DFT results

tetragonal scheelite BiVO4 (space group I41/a), +2% biaxial strain in the (001) plane / DFT (r2SCAN) (remark: without LO-TO splitting) / highest-frequency Γ mode without LO–TO splitting: 812 cm⁻¹; vs experimental value: unstrained BiVO4 (monoclinic scheelite (clinobisvanite), C2/c): highest zone-centre phonon 826 cm⁻¹ (powder, Raman spectroscopy)
ThCr2Si2-type BaRu₂As₂ (space group I4/mmm) / DFT (PBEsol) / length of lattice vector a: 4.145 Å / lattice parameter c: 12.05 Å / density ρ: 7.846 g/cm³ / mean nearest-neighbour (NN) spacing: 2.615 Å; vs experimental value: a = 4.152, c = 12.25 Å (ThCr2Si2-type tetragonal, 300 K, powder XRD)
NbPtGa (space group F4̄3m) / DFT (PBEsol) (remark: without LO-TO splitting) / highest-frequency Γ mode without LO–TO splitting: 215 cm⁻¹
InAl3N4 (space group P3m1), at 16 GPa / PET-OMAD-S (machine-learned potential) / isotropic average of the lattice thermal conductivity tensor at 300 K: 92.96 W/m·K / phonon thermal conductivity perpendicular to the c-axis at 300 K: 125.6 W/m·K / c-axis component of the lattice thermal conductivity tensor at 300 K: 27.77 W/m·K / average lattice thermal conductivity of the isotopically pure crystal at 300 K: 93.34 W/m·K
CuNiGaAl (space group P4mm), at the lattice parameters of PdNiGaAl / DFT (PBEsol) / calculated energy gap: 0.00 eV
RbGaF3 (space group P-1) / DFT (r2SCAN) / heat of formation: -2.80 eV atom⁻¹
CoRh2Pt (space group I-4m2) / DFT (PBEsol) (remark: without LO-TO splitting) / highest-frequency Γ mode without LO–TO splitting: 237 cm⁻¹
Ag₂HgSiTe₄ (space group Pmn2₁) / DFT (PBEsol) / heat of formation: -0.07 eV atom⁻¹
trirutile MgTa₂O₆, -1.5% isotropic strain within the (001) plane / RS-DDH / calculated energy gap: 4.99 eV; vs experimental value: MgTa2O6 (P42/mnm): optical gap 4.28 eV (at an unstated temperature, from the absorption edge in transmission, on a single crystal)
Ra₃Sr₃SO₅ (space group Cm) / hybrid DFT (HSE06) (remark: doubtful: it includes the strain energy of another functional's geometry) / excess enthalpy over a mechanical mixture of R3̄m RaSrS₂ and R3̄m RaSrO₂: 53.95 meV/atom
YSc₂InN₄ (space group Pmmm), +1.5% isotropic strain within the (010) plane / DFT (PBEsol) / cell volume per atom: 12.6 Å^3/atom
CdHgSTe (space group R3m), -3.6% biaxial strain in the (10-10) plane, other dimensions held / DFT (r2SCAN) / average in-plane stress (tensile positive): -4.374 GPa
Mg₃ZnSe₄ (space group R3̄m) / hybrid DFT (HSE06) / calculated energy gap: 1.75 eV
KRbLaYTe₄ (space group P2/m) / DFT (r2SCAN) / direction-averaged optical dielectric constant: 5.611 / polarization-averaged long-wavelength refractive index: 2.369
LaRuSn3 (space group I4mm) / rMS-RPBEl / heat of formation: -0.54 eV atom⁻¹
ScNbO4 (space group I41/a) / DFT (PBEsol) / electron effective mass: 1.77 mₑ
Ir₄Sb₄Se₃S (space group R3) / PET-OMAD-S (machine-learned potential) (remark: without LO-TO splitting) / highest-frequency Γ mode without LO–TO splitting: 339 cm⁻¹
KLa₂NbO₆ (space group C2/m) / TASK / calculated energy gap: 5.08 eV
Hg₂Zn₃S₃Se₂ (space group R3m) / DFT (r2SCAN) / min. optical phonon freq. at Γ (imag. as negative): 18.15 cm⁻¹
InGeSb₂ (space group R3̄m) / BEEF-vdW / average DOS within approximately ±0.2 eV of the Fermi level: 0.568 states/eV per atom / ⟨vF⟩: 9.190 10⁵ m/s
B₃N₂As (space group P3m1), at the lattice parameters of B₃N₂P / SCAN / calculated energy gap: 0.00 eV
Mg₂ScWS₆ (space group R3) / HISS (remark: doubtful: the run may have ended in a false, metastable or unconverged electronic or spin state) / calculated energy gap: 0.00 eV
Ga₂Se₂Te (space group I4₁md), uniaxially strained by +0.5% along [001] / DFT (r2SCAN) / static dielectric constant ε0: 8.8
Zn₂SeTe (space group P4/mmm) / PET-OMat-S (machine-learned potential) / C44: 27.65 GPa / Poisson's ratio (Hill): 0.300 / aggregate compressional wave velocity VP: 4.048 km/s / transverse wave speed cT in a polycrystalline solid: 2.164 km/s / elastic Debye temperature θD: 257.4 K
YBS₃ (space group C2/m) / DFT (r2SCAN) / mh* (harmonic average over directions): 0.798 mₑ
ZrTiMoN₃ (space group Imm2) / DFT (r2SCAN) / cell volume per atom: 10.5 Å^3/atom
Zn3PbTe4 (space group P-43m) / DFT (r2SCAN) / heat of formation: -0.39 eV atom⁻¹
NaLi₃O₂ (space group Pn3̄m) / DFT (LDA) (remark: doubtful: the cell and its end members may not have kept one structure) / excess enthalpy over a mechanical mixture of Fm3̄m Li₂O and Fm3̄m Na₂O: 135.5 meV/atom
RbBrF (space group I4/mmm) / DFT (r2SCAN) / cell volume per atom: 26.7 Å^3/atom
Pt₅Au (space group P6̄2m) / DFT (r2SCAN) (remark: doubtful) / intraband plasma frequency ωp (E ∥ ab): 5.930 eV
CaVO₂ (space group R3̄m) / CHGNet 0.3.0 (machine-learned potential) (remark: not the ground state) / modulus of rigidity (Hill average): 54.20 GPa / polycrystalline Young's modulus (Hill): 139.8 GPa / C11: 184.5 GPa / C12: 74.14 GPa / C13: 77.87 GPa / C33: 166.9 GPa
CdBe₃SeTe₃ (space group Amm2) / evGW0@r2SCAN / calculated energy gap: 3.08 eV